Computed values

DFT-PBE predicts that InAlAsSb [R3m] has a mean density of states in a window of roughly ±0.4 eV centred on EF of 0.059 states/eV per atom.

DFT-PBEsol predicts that a (110)-oriented surface of thortveitite-type Sc2Si2O7 (15.2 Å thick film) has a mean nearest-neighbour (NN) spacing of 1.709 Å, a slab thickness between the outermost nuclei of 14.31 Å and a minimum interatomic distance of 1.615 Å.

vdW-DF-cx gives an isolated sheet of CdBr2 an ionization potential of 7.01 eV.

DFT (LDA) gives an isolated sheet of 4H-NbSe2 (4 monolayers) (remark: doubtful: the result may have an error that comes from the set-up or the analysis) a workfunction of 5.74 eV. In the lab, NbSe2 (P63/mmc) shows a work function of 5.9 eV.

WC gives an isolated sheet of Sn4Mg3CdO8 (remark: doubtful: it includes the strain energy of another functional's geometry) a mixing energy relative to isostructural SnCdO2 and SnMgO2 sheets of 4.139 meV per atom.

r2SCAN+SOC gives a neutral Rb vacancy in vacancy-ordered double perovskite Rb2WCl6 [Fm-3m] (36-atom cell) (remark: doubtful: the average over energy may be far from the value at the Fermi level itself, and can even change the other way) a mean density of states in a window of roughly ±0.4 eV centred on EF of 0.654 states/eV per atom.

DFT-PBEsol predicts that a Ta_{Zr} center in ZrVN2 [P-3m1] (1 in every 9, with -4.5% equibiaxial strain parallel to (0001) in the ordered crystal's frame) has a mean density of states in a window of roughly ±0.4 eV centred on EF of 0.518 states/eV per atom.

DFT-PBEsol gives Ba2Cl3F [Pmc21] a low-frequency dielectric constant of 11.6.

DFT (LDA) gives TiCo2Mn [Fm-3m] a magnetic moment of 1.20 Bohr magnetons per atom.

DFT (LDA) predicts that a Sn_{Al} center in In2GaAlO6 [P-6m2] (1 in every 4 substituted) (remark: doubtful: it includes the strain energy of another functional's geometry) has a substitutional energy of 5.20 eV.

DFT-PBEsol gives Cd2Zn2SnGeO8 [Pmm2] a K0 of 149 GPa.

DFT (LDA) predicts that the (110) surface of 3C-SiC [F-43m] (10.8 Å film, hydrogen-capped) has a conduction band minimum below the vacuum level of 3.23 eV.

DFT (LDA) gives a (11-20)-oriented surface of ordered W0.5Mo0.5N [P3m1] (4.2 Å thick film) a calculated energy band gap of 0.00 eV.

DFT-PBEsol predicts that a (100)-oriented surface of AlNbO4 [P21] (9.7 Å thick film) has a specific surface energy of 1.25 J/m².

revPBE gives Fe2CoNi [P4/mmm] a mean density of states in a window of roughly ±0.2 eV centred on EF of 1.177 states/eV per atom, a degree of spin polarisation around EF of -73.63 % and a highest spin moment of any atom of 2.863 Bohr magnetons.

HSE06@PBE predicts that a sheet of Hf2ZrS6 [R-3] (2 layers) has a conduction band minimum below the vacuum level of 4.85 eV.

DFT-PBEsol predicts that a v_{Sn}^× center in ordered Sn0.125Si0.875 [Pmm2] (Si-rich case, periodic cell with 32 atoms) (remark: doubtful: it includes the strain energy of another functional's geometry) has a formation enthalpy of 3.28 eV.

PET-OMat-S (machine-learned potential) gives CdSe [Fm-3m] a volume of 23.7 Å³ per atom. In the lab, CdSe (P63mc) shows a volume of 28.05 Å³/atom (diffraction).

DFT-PBEsol gives a v_{B}^× center (next to 1 As and 3 Sb) in B2SbAs [R3m] (simulation box of 32 atoms) (remark: doubtful) a M_tot per cell of 0.137 Bohr magnetons and a highest spin moment of any atom of 0.023 Bohr magnetons.

DFT-PBE gives the (010) surface of TaVP2 [Imm2] (4.9 Å film) a mean nearest-neighbour (NN) spacing of 2.392 Å, a slab thickness between the outermost nuclei of 3.396 Å and a minimum interatomic distance of 2.326 Å.

DFT-PBEsol predicts that a v_{Sn}^× center (4-fold site) in Sn2Ge3SiN8 [Cm] (simulation box of 28 atoms) has a mean radial displacement of the defect's first coordination shell (positive outward) of 0.072 Å and a largest displacement of a host atom of 0.144 Å.

DFT-PBEsol predicts that Ga3AsP2O12 [C2] has an E_form of -1.99 eV per atom.

DFT-r2SCAN predicts that a (10-10)-oriented surface of Fe2P-type Pt2Ge (17.7 Å thick film) (remark: doubtful: it includes the strain energy of another functional's geometry) has a specific surface energy of 1.45 J/m².

PET-MAD-S 1.6 (machine-learned potential) predicts that a (111)-oriented surface of AuCu3-type LuPd3 (9.3 Å thick film) has a specific surface energy of 1.56 J/m².